Simulation summary

BiInRb2Br6 (R3, #146)
functional: DFT-PBEsol
volume per atom: 38.9 Å^3/atom

MgTl2SiSe4 (I-42m)
functional: DFT-PBEsol
hole effective mass m_h* harmonically averaged over directions: 0.506 m_0
polycrystalline shear modulus in the Voigt-Reuss-Hill approximation: 13.16 GPa
VRH Young's modulus: 34.64 GPa
c11: 47.51 GPa
c12: 19.66 GPa

Ca2MgN6C6O6 (R-3)
functional: MACE-MPA-0 (machine-learned potential)
polycrystalline shear modulus in the Voigt-Reuss-Hill approximation: 33.20 GPa
VRH Young's modulus: 87.75 GPa
c11: 192.1 GPa
c12: 45.30 GPa
c13: 35.82 GPa
c33: 132.7 GPa

Zr2HfC2 (R-3m, #166)
functional: DFT (r2SCAN)
basal-plane ρ_e-ph at 300 K: 17.43 micro-ohm cm
phonon-limited electrical resistivity ρ_c at 300 K: 36.52 micro-ohm cm
λ_ep: 0.199
electron mean free path at 300 K: 10.20 nm

zinc-blende GaSb (F-43m), +0.8% biaxial strain in the (111) plane
functional: optB86b-vdW
volume per atom: 29.6 Å^3/atom

GaNi2Cu2Zr (Imm2, #44)
functional: hybrid DFT (HSE06)
volume per atom: 13.4 Å^3/atom

PbSn2GeSe8 (P2/m, #10), [100], [010] shear strain component = +4.5%
functional: HSE03
calculated band gap: 0.00 eV

Nb3Te2 (I4/mmm)
functional: rev-vdW-DF2
volume per atom: 22.9 Å^3/atom

SnPb2MgTe4 (C2/m, #12), under 3 GPa
functional: DFT-PBEsol
volume per atom: 29.2 Å^3/atom

CuNiBa2 (Amm2, #38)
functional: DFT-PBEsol
lowest zone-center optical phonon frequency (negative if imaginary): 58.50 cm^-1

ZrHfCa2Ge2O10 (P-1, #2)
functional: r²SCAN0
remark: doubtful: the cells may differ in a second way, such as a distortion that only some of them made, so their differences needn't come from the stated change
calculated band gap: 6.85 eV

Mn2AlPd9 (P-3m1)
functional: DFT (LDA)
remark: doubtful: it includes the strain energy of another functional's geometry
mixing energy relative to MnPd3 and AlPd3 in the Pm-3m structure: -4.796 meV atom⁻¹

scheelite-type WBaO4 (I4_1/a, #88), [110], [001] shear strain component = +2.4%
functional: HSE06+BSE
E_b (lowest direct exciton): 2.075 eV
first bright exciton energy E_X: 4.723 eV
n_BSE(589 nm): 1.914
measured: unstrained WBaO4 (tetragonal, I41/a): refractive index = 1.84 (at 1064 nm)

BiSr4Te2Br (I4/mmm, #139)
functional: GAM
heat of formation: -1.22 eV/atom

SnCd3Se4 (I-42m, #121)
functional: DFT-PBEsol
electron effective mass m*: 0.30 m_0

NiAs-type IrSn (P63/mmc), +1.5% biaxial strain in the (11-20) plane
functional: DFT (r2SCAN)
volume per atom: 19.6 Å^3/atom
measured: unstrained IrSn (P63/mmc): volume = 19.05 Å³/atom (diffraction)

Sn2CdZnO6 (R3, #146)
functional: TASK
hole effective mass m_h* harmonically averaged over directions: 2.072 m_0

Ti3Se2S4 (C2/m, #12)
functional: HSE06+D3(BJ)
volume per atom: 18.8 Å^3/atom

Pd3Zr (I4/mmm, #139)
functional: DFT (r2SCAN)
basal-plane ρ_e-ph at 300 K: 9.841 micro-ohm cm
phonon-limited electrical resistivity ρ_c at 300 K: 9.300 micro-ohm cm
λ_ep: 0.158
electron mean free path at 300 K: 18.40 nm

Ga5N4 (R-3m)
functional: rVV10
lowest zone-center optical phonon frequency (negative if imaginary): 49.02 cm^-1

Cd3MgS3Se (P3m1, #156)
functional: DFT (r2SCAN)
remark: without LO-TO splitting
highest phonon wavenumber at q = 0 (without LO–TO splitting): 323 cm^-1

Ru2TiHf (Fm-3m, #225)
functional: DFT (r2SCAN)
lowest zone-center optical phonon frequency (negative if imaginary): 178.9 cm^-1

SrGa2H6 (R3m), on the lattice of RaGa2H6
functional: RS-DDH+SOC
calculated direct band gap: 3.802 eV

2H-AlAgO2
functional: CHGNet 0.3.0 (machine-learned potential)
volume per atom: 11.4 Å^3/atom
measured: volume = 11.09 Å³/atom (diffraction)

RuTa2 (I4/mmm, #139)
functional: hybrid DFT (HSE06)
calculated band gap: 0.00 eV

Ti5WN3 (P3m1, #156)
functional: DFT (r2SCAN)
calculated band gap: 0.00 eV

InScN2 (R3m, #160), ε_biax = -1% in the (0001) plane
functional: DD-RSH-CAM
calculated direct band gap: 2.436 eV

Al3Zn2Mg (Cmmm, #65)
functional: DFT-PBEsol
D(E) averaged from about 0.2 eV below to about 0.2 eV above E_F: 0.361 states/eV per atom
polycrystalline shear modulus in the Voigt-Reuss-Hill approximation: 32.82 GPa
VRH Young's modulus: 85.62 GPa
isotropic Poisson ratio (VRH): 0.305
longitudinal wave speed c_L in a polycrystal: 5.409 km/s
transverse sound velocity v_t of the polycrystalline aggregate: 2.867 km/s

Mo2MgS4 (Fd-3m, #227)
functional: DFT-PBEsol
lowest zone-center optical phonon frequency (negative if imaginary): -389.1 cm^-1

4H-SiC (P63mc), -3.6% biaxial strain in the (0001) plane, other dimensions held
functional: HSE06+BSE
n_BSE(589 nm): 2.615
measured: unstrained SiC (4H, P63mc): refractive index = 2.698 (at 498 nm)

Na3H2F (P-3m1)
functional: vdW-DF-cx
lowest zone-center optical phonon frequency (negative if imaginary): 130.8 cm^-1

AlLuIn2S6 (R3, #146)
functional: hybrid DFT (HSE06)
volume per atom: 21.2 Å^3/atom